Calculated properties

CrWN2 (space group P-6m2), under biaxial strain of -0.5% in the (0001) plane
functional: r2SCAN+rVV10
net magnetization: 0.43 μB/atom

CrNi3Tl2Se4 (space group P-4m2), +0.5% uniaxial strain along [001]
functional: DFT-PBE
mean atomic volume: 21.7 Å³ per atom

hcp Ru (space group P63/mmc)
functional: DFT-PBEsol
remark: doubtful
elastic constant C13: 187.8 GPa
experiment: C13 = 168 GPa

ScLi2 (space group I4/mmm), lattice parameters set to ScAg2 values
functional: DFT-PBEsol
remark: without LO-TO splitting
highest-frequency Γ mode without LO–TO splitting: 404 cm⁻¹